{"formula": "LiLuO₂", "sg": "R-3m", "xc": "PBE", "CBM effective mass [mₑ]": 0.78}
{"formula": "AlNbO₄", "sg": "P-4m2", "xc": "optB88-vdW", "average volume per atom [Å³/atom]": 10}
{"formula": "CdMg2ZnS3Se", "sg": "Cm", "case": "-2.4% biaxial strain in the (001) plane", "xc": "r²SCAN", "longest S–X distance (X = first-shell neighbor) [angstrom]": 2.533, "ε_zz (z normal to the (001) plane) [%]": 3.238}
{"formula": "PdP₂", "sg": "C2/c", "case": "ε_biax = +1.5% in the (001) plane", "xc": "LDA", "E_strained − E_unstrained [meV per atom]": 4.808, "mean in-plane stress (negative in compression) [GPa]": 3.132}
{"formula": "PtCo₂Ni", "sg": "P3m1", "case": "uniaxially strained by -1.6% along [1-100]", "xc": "MACE-MPA-0 (machine-learned potential)", "E_strained − E_unstrained [meV per atom]": 2.729, "σ (uniaxial, tension positive) [GPa]": -4.372}
{"formula": "NaInZr₂O₆", "sg": "P4/mmm", "xc": "revPBE", "remark": "doubtful", "density of states within about 0.2 eV of the Fermi energy [states/eV per atom]": 0.061}
{"formula": "Ga₃AlN₄", "sg": "Cm", "case": "uniaxially strained by -3% along [001]", "xc": "HSE06@PBE", "calculated VBM–CBM gap [eV]": 3.7, "measured": "Ga3AlN4 (alloy, P63mc): band gap 3.95 eV (film, 106 nm, 300 K, spectroscopic ellipsometry)"}
{"formula": "Ga3Al3P4As2", "sg": "Pmm2", "xc": "PBEsol+D3(BJ)", "directionally averaged hole effective mass (harmonic mean) [mₑ]": 0.224}
{"formula": "PdIrGe", "sg": "P6₃/mmc", "xc": "PBEsol", "density of states within about 0.2 eV of the Fermi energy [states/eV per atom]": 0.536}
{"formula": "AgCrS₂", "sg": "C2/m", "case": "biaxially strained by +2.4% in the (001) plane, cell otherwise fixed", "xc": "AM05", "largest atomic spin magnetic moment [μ_B]": 2.587, "measured": "unstrained AgCrS2 (R3m): ordered moment 2.66 μB (for Cr, 1.5 K, neutron powder diffraction)"}
{"formula": "Sn2Ge3Si3", "sg": "Cm", "xc": "PBE", "unit cell dimension a [angstrom]": 13.75, "unit cell dimension b [angstrom]": 4.152, "c [angstrom]": 7.203, "crystallographic density D_x [g/cc]": 4.420, "⟨d_NN⟩ [angstrom]": 2.481, "lattice parameter β (conventional cell) [deg]": 99.72}
{"formula": "ScInGa2O6", "sg": "R3", "case": "+1.5% biaxial strain in the (0001) plane, other dimensions held", "xc": "PBE", "E_strained − E_unstrained [meV per atom]": 6.450, "mean in-plane stress (negative in compression) [GPa]": 6.299}
{"formula": "W₂Re", "sg": "Fmmm", "case": "ε_biax = -1% in the (001) plane", "xc": "SevenNet-l3i5 (machine-learned potential)", "E_strained − E_unstrained [meV per atom]": 5.474, "mean in-plane stress (negative in compression) [GPa]": -5.680}
{"formula": "NiSiBr₆", "sg": "P4/mmm", "xc": "rev-vdW-DF2", "density of states within about 0.2 eV of the Fermi energy [states/eV per atom]": 0.938}
{"formula": "Cs₂LaLuS₄", "sg": "C2/m", "xc": "PBE", "unit cell dimension a [angstrom]": 16.29, "unit cell dimension b [angstrom]": 4.183, "c [angstrom]": 7.262, "crystallographic density D_x [g/cc]": 4.807, "⟨d_NN⟩ [angstrom]": 2.948, "lattice parameter β (conventional cell) [deg]": 98.68}
{"formula": "In₄Al₂P₃Sb₃", "sg": "Cm", "case": "uniaxially strained by +2.4% along [100]", "xc": "PBE", "average volume per atom [Å³/atom]": 29}
{"formula": "LaInO₃", "sg": "R-3c", "case": "uniaxially strained by +2% along [0001]", "xc": "PBEsol", "E_strained − E_unstrained [meV per atom]": 2.488, "σ (uniaxial, tension positive) [GPa]": 2.881}
{"formula": "In₅P₄As", "sg": "R3m", "xc": "LDA", "CBM effective mass [mₑ]": 0.04}
{"formula": "Zr₂Cd", "sg": "I4/mmm", "xc": "r²SCAN", "remark": "without LO-TO splitting", "highest optical phonon frequency at Γ [1/cm]": 178}
{"formula": "ZrMoN₂", "sg": "P4/mmm", "xc": "r²SCAN", "remark": "without LO-TO splitting", "highest optical phonon frequency at Γ [1/cm]": 490}
{"formula": "Tl₂SnF₆", "sg": "P-3m1", "xc": "HSE06@PBE", "calculated VBM–CBM gap [eV]": 5.5}
{"formula": "P₂TeO₈", "sg": "Pnnm", "case": "input structure in space group 58, Pnnm", "xc": "PBE+D3(BJ)", "average volume per atom [Å³/atom]": 12}
{"formula": "Suzuki phase Li₆MgF₈", "case": "ε_biax = +2% in the (110) plane", "xc": "GLLB-SC", "CBM effective mass [mₑ]": 0.80}
{"formula": "CaMnSnO4", "sg": "Imma", "xc": "LDA", "largest atomic spin magnetic moment [μ_B]": 4.372}